Computed values

Rh-Pt-Zn-Ga compound RhPtZnGa (Pmmm) by MS0 → volume per atom 13.7 Å3/atom
ruthenium cobalt lead oxide RuCoPbO6 (P312), at 2 gigapascals by HSEsol (remark: doubtful) → volume per atom 10.6 Å3/atom
niobium oxide Nb2O5 (Ama2) by SevenNet-0 (machine-learned potential) → volume per atom 23.9 Å3/atom [measured: Nb2O5 (C2/c): volume = 11.91 Å³/atom (diffraction)]
SnZn2SiN4 (I-4), biaxial ε∥ = -2%, (001) plane by MACE-MPA-0 (machine-learned potential) → volume per atom 12.0 Å3/atom